[DFT-PBEsol] tetragonal LiAgZnBr4 (I-4): Voigt–Reuss–Hill shear modulus = 5.88 GPa, Young's modulus E in the Hill approximation = 15.62 GPa, elastic stiffness constant C11 = 21.75 GPa, elastic stiffness constant C12 = 15.70 GPa, elastic stiffness constant C13 = 11.81 GPa, elastic stiffness constant C33 = 17.60 GPa
[MACE-MPA-0 (machine-learned potential)] cubic TiZrZn2 (Fm-3m): Voigt–Reuss–Hill shear modulus = 37.77 GPa, Young's modulus E in the Hill approximation = 100.6 GPa, elastic stiffness constant C11 = 116.0 GPa, elastic stiffness constant C12 = 91.27 GPa, elastic stiffness constant C44 = 76.27 GPa, ν (Hill average) = 0.332
[DFT-PBEsol] rhombohedral Ca2AuO2Cl (R-3m): Voigt–Reuss–Hill shear modulus = 22.53 GPa, Young's modulus E in the Hill approximation = 60.64 GPa, elastic stiffness constant C11 = 101.0 GPa, elastic stiffness constant C12 = 54.18 GPa, elastic stiffness constant C13 = 40.98 GPa
[SevenNet-0 (machine-learned potential)] tetragonal W3Al4 (I4/mmm): Voigt–Reuss–Hill shear modulus = 23.28 GPa, Young's modulus E in the Hill approximation = 66.04 GPa, elastic stiffness constant C11 = 146.0 GPa, elastic stiffness constant C12 = 109.8 GPa, elastic stiffness constant C13 = 132.4 GPa, elastic stiffness constant C33 = 236.2 GPa
[DFT-r2SCAN] β-Ga2O3: Voigt–Reuss–Hill shear modulus = 76.27 GPa, Young's modulus E in the Hill approximation = 201.0 GPa, ν (Hill average) = 0.318, longitudinal wave speed cL in a polycrystal = 6.973 km s⁻¹, shear sound speed (polycrystalline) = 3.603 km s⁻¹, Debye temperature ΘD from the average sound velocity = 546.8 K [experiment: shear modulus = 79.9 GPa (single crystal, resonant ultrasound spectroscopy), Young's modulus = 261 GPa (β, single crystal, nanomechanical resonators), Poisson's ratio = 0.295 (β, 298 K, Voigt average of measured single-crystal stiffnesses), Debye temperature = 738 K]
[DFT-PBEsol] rhombohedral Ti2Si5C7 (R3m): Voigt–Reuss–Hill shear modulus = 87.26 GPa, Young's modulus E in the Hill approximation = 228.9 GPa, elastic stiffness constant C11 = 399.2 GPa, elastic stiffness constant C12 = 114.0 GPa, elastic stiffness constant C13 = 93.69 GPa
[DFT-PBEsol] trigonal RbGaGeBr6 (P312): Voigt–Reuss–Hill shear modulus = 4.67 GPa, Young's modulus E in the Hill approximation = 12.57 GPa, elastic stiffness constant C11 = 25.77 GPa, elastic stiffness constant C12 = 15.68 GPa, elastic stiffness constant C13 = 9.77 GPa
[SevenNet-0 (machine-learned potential)] Ba3Ga2O6 (I4/mmm): Voigt–Reuss–Hill shear modulus = 42.63 GPa, Young's modulus E in the Hill approximation = 111.6 GPa, elastic stiffness constant C11 = 134.3 GPa, elastic stiffness constant C12 = 101.6 GPa, elastic stiffness constant C13 = 59.08 GPa, elastic stiffness constant C33 = 170.8 GPa
[DFT-PBEsol] tetragonal MgHg2WN4 (I-42m) (remark: doubtful: two programs disagree under PBEsol): Voigt–Reuss–Hill shear modulus = 24.34 GPa, Young's modulus E in the Hill approximation = 68.55 GPa, ν (Hill average) = 0.408, longitudinal wave speed cL in a polycrystal = 4.090 km s⁻¹, shear sound speed (polycrystalline) = 1.612 km s⁻¹, Debye temperature ΘD from the average sound velocity = 221.8 K
[DFT (LDA)] ScRhSe (F-43m): Voigt–Reuss–Hill shear modulus = 41.20 GPa, Young's modulus E in the Hill approximation = 112.3 GPa, elastic stiffness constant C11 = 180.5 GPa, elastic stiffness constant C12 = 113.8 GPa, elastic stiffness constant C44 = 47.45 GPa, ν (Hill average) = 0.362
[PET-MAD-S 1.6 (machine-learned potential)] monoclinic Sc4CSeS2 (P2/m): Voigt–Reuss–Hill shear modulus = 71.65 GPa, Young's modulus E in the Hill approximation = 172.4 GPa, ν (Hill average) = 0.203, longitudinal wave speed cL in a polycrystal = 6.911 km s⁻¹, shear sound speed (polycrystalline) = 4.219 km s⁻¹, Debye temperature ΘD from the average sound velocity = 536.6 K
[PET-OMAD-S (machine-learned potential)] orthorhombic TaNb2Au6Pb3 (Cmmm): Voigt–Reuss–Hill shear modulus = 25.90 GPa, Young's modulus E in the Hill approximation = 72.07 GPa, ν (Hill average) = 0.391, longitudinal wave speed cL in a polycrystal = 3.088 km s⁻¹, shear sound speed (polycrystalline) = 1.306 km s⁻¹, Debye temperature ΘD from the average sound velocity = 162.6 K
[PET-OMAD-S (machine-learned potential)] In2AlNAs2 (Cm): Voigt–Reuss–Hill shear modulus = 35.05 GPa, Young's modulus E in the Hill approximation = 91.24 GPa, ν (Hill average) = 0.301, Vickers hardness predicted by an empirical model = 5.293 GPa, longitudinal wave speed cL in a polycrystal = 4.756 km s⁻¹, shear sound speed (polycrystalline) = 2.536 km s⁻¹
[SevenNet-0 (machine-learned potential)] tetragonal BaAu2Ga2 (I4/mmm): Voigt–Reuss–Hill shear modulus = 13.76 GPa, Young's modulus E in the Hill approximation = 38.29 GPa, elastic stiffness constant C11 = 74.78 GPa, elastic stiffness constant C12 = 46.48 GPa, elastic stiffness constant C13 = 52.61 GPa, elastic stiffness constant C33 = 76.04 GPa
[DFT (LDA)] tetragonal Ag2HgGeS4 (I-42m): Voigt–Reuss–Hill shear modulus = 18.11 GPa, Young's modulus E in the Hill approximation = 50.12 GPa, elastic stiffness constant C11 = 85.32 GPa, elastic stiffness constant C12 = 64.51 GPa, elastic stiffness constant C13 = 64.90 GPa, elastic stiffness constant C33 = 88.90 GPa
[PET-OMat-S (machine-learned potential)] InGa4Sb3Te3 (Pmm2): Voigt–Reuss–Hill shear modulus = 15.07 GPa, Young's modulus E in the Hill approximation = 38.06 GPa, largest normal-mode wavenumber at the simulation cell's Brillouin-zone center = 212.0 cm^-1, mixing enthalpy with respect to Pmm2 Ga5Sb3Te3 and Pmm2 In5Sb3Te3 = 11.76 meV atom⁻¹, ν (Hill average) = 0.262, longitudinal wave speed cL in a polycrystal = 3.007 km s⁻¹
[DFT-PBEsol] rhombohedral KNaLiSb (R3m): Voigt–Reuss–Hill shear modulus = 10.02 GPa, Young's modulus E in the Hill approximation = 24.31 GPa, elastic stiffness constant C11 = 43.70 GPa, elastic stiffness constant C12 = 8.66 GPa, elastic stiffness constant C13 = 3.30 GPa
[PET-OMat-S (machine-learned potential)] TlFeB2O6 (R-3) (remark: not the ground state): Voigt–Reuss–Hill shear modulus = 60.97 GPa, Young's modulus E in the Hill approximation = 159.2 GPa, elastic stiffness constant C11 = 274.8 GPa, elastic stiffness constant C12 = 113.4 GPa, elastic stiffness constant C13 = 86.33 GPa, elastic stiffness constant C33 = 160.7 GPa
[DFT-PBEsol] trigonal Zn6S3Se2Te (P3m1): Voigt–Reuss–Hill shear modulus = 29.41 GPa, Young's modulus E in the Hill approximation = 76.93 GPa, elastic stiffness constant C11 = 108.0 GPa, elastic stiffness constant C12 = 49.05 GPa, elastic stiffness constant C13 = 39.31 GPa
[PET-OMat-S (machine-learned potential)] tetragonal NbPd (P4/nmm): Voigt–Reuss–Hill shear modulus = 43.62 GPa, Young's modulus E in the Hill approximation = 121.1 GPa, elastic stiffness constant C11 = 212.6 GPa, elastic stiffness constant C12 = 201.6 GPa, elastic stiffness constant C13 = 136.9 GPa, elastic stiffness constant C33 = 247.1 GPa
[PET-OMat-S (machine-learned potential)] ScRhNiLi (F-43m): Voigt–Reuss–Hill shear modulus = 33.17 GPa, Young's modulus E in the Hill approximation = 89.90 GPa, elastic stiffness constant C11 = 128.6 GPa, elastic stiffness constant C12 = 90.93 GPa, elastic stiffness constant C44 = 48.46 GPa, ν (Hill average) = 0.355
[MACE-MPA-0+D3(BJ) (machine-learned potential)] monoclinic K2Li3I5 (C2/m): Voigt–Reuss–Hill shear modulus = 7.80 GPa, Young's modulus E in the Hill approximation = 20.21 GPa, ν (Hill average) = 0.295, longitudinal wave speed cL in a polycrystal = 2.700 km s⁻¹, shear sound speed (polycrystalline) = 1.456 km s⁻¹, Debye temperature ΘD from the average sound velocity = 150.7 K
[DFT-PBEsol] monoclinic CsZnAs (C2/m): Voigt–Reuss–Hill shear modulus = 10.75 GPa, Young's modulus E in the Hill approximation = 27.59 GPa, ν (Hill average) = 0.284, longitudinal wave speed cL in a polycrystal = 2.730 km s⁻¹, shear sound speed (polycrystalline) = 1.500 km s⁻¹
[PET-OMAD-S (machine-learned potential)] rhombohedral AlIn5N6 (R3): Voigt–Reuss–Hill shear modulus = 60.35 GPa, Young's modulus E in the Hill approximation = 158.3 GPa, elastic stiffness constant C11 = 227.2 GPa, elastic stiffness constant C12 = 109.3 GPa, elastic stiffness constant C13 = 84.39 GPa, elastic stiffness constant C33 = 246.9 GPa
[PET-OMAD-S (machine-learned potential)] orthorhombic Ir2CuZn3 (Cmmm): Voigt–Reuss–Hill shear modulus = 67.30 GPa, Young's modulus E in the Hill approximation = 180.3 GPa, ν (Hill average) = 0.339, longitudinal wave speed cL in a polycrystal = 4.509 km s⁻¹, shear sound speed (polycrystalline) = 2.223 km s⁻¹, Debye temperature ΘD from the average sound velocity = 315.3 K
[PET-MAD-S 1.6 (machine-learned potential)] tetragonal In2Ga3As4Bi (I-4m2): Voigt–Reuss–Hill shear modulus = 26.36 GPa, Young's modulus E in the Hill approximation = 68.10 GPa, elastic stiffness constant C11 = 92.48 GPa, elastic stiffness constant C12 = 28.13 GPa, elastic stiffness constant C13 = 41.79 GPa, elastic stiffness constant C33 = 82.62 GPa
[SevenNet-0 (machine-learned potential)] tetragonal Y5Zn (P4/mmm): Voigt–Reuss–Hill shear modulus = 6.69 GPa, Young's modulus E in the Hill approximation = 19.14 GPa, elastic stiffness constant C11 = 58.49 GPa, elastic stiffness constant C12 = 47.03 GPa, elastic stiffness constant C13 = 37.83 GPa, elastic stiffness constant C33 = 51.73 GPa
[Stillinger-Weber (force field)] Hg3Zn5S5Se3 (P3m1): Voigt–Reuss–Hill shear modulus = 26.63 GPa, Young's modulus E in the Hill approximation = 71.51 GPa, elastic stiffness constant C11 = 108.9 GPa, elastic stiffness constant C12 = 56.95 GPa, elastic stiffness constant C13 = 56.42 GPa, elastic stiffness constant C33 = 125.5 GPa
[MACE-MPA-0 (machine-learned potential)] TiAuAl (F-43m): Voigt–Reuss–Hill shear modulus = 28.91 GPa, Young's modulus E in the Hill approximation = 79.61 GPa, elastic stiffness constant C11 = 137.2 GPa, elastic stiffness constant C12 = 92.87 GPa, elastic stiffness constant C44 = 34.53 GPa, ν (Hill average) = 0.377
[DFT-PBEsol] rhombohedral Cd3ZnS2Te2 (R3m): Voigt–Reuss–Hill shear modulus = 17.31 GPa, Young's modulus E in the Hill approximation = 46.70 GPa, elastic stiffness constant C11 = 79.50 GPa, elastic stiffness constant C12 = 38.99 GPa, elastic stiffness constant C13 = 34.82 GPa, elastic stiffness constant C33 = 88.20 GPa
[PET-OMat-S (machine-learned potential)] tetragonal HfV2N (P4/nmm): Voigt–Reuss–Hill shear modulus = 81.46 GPa, Young's modulus E in the Hill approximation = 215.3 GPa, elastic stiffness constant C11 = 332.6 GPa, elastic stiffness constant C12 = 157.0 GPa, elastic stiffness constant C13 = 128.1 GPa, elastic stiffness constant C33 = 319.4 GPa
[DFT-PBEsol] cubic Sr6Pb2SO (Fm-3m): Voigt–Reuss–Hill shear modulus = 27.91 GPa, Young's modulus E in the Hill approximation = 67.44 GPa, largest normal-mode wavenumber at the simulation cell's Brillouin-zone center = 296.5 cm^-1, ν (Hill average) = 0.208, longitudinal wave speed cL in a polycrystal = 3.759 km s⁻¹, shear sound speed (polycrystalline) = 2.282 km s⁻¹